{"formula": "W3NbS7Se", "sg": "P3m1, trigonal", "case": "-1% biaxial strain in the (0001) plane", "xc": "GFN1-xTB (tight binding)", "V/N [Å³/atom]": 17}
{"formula": "Se (elemental selenium)", "sg": "P3_121, trigonal", "xc": "DFT-LDA", "V/N [Å³/atom]": 23, "experimental value": "volume 27.10 Å³/atom (diffraction)"}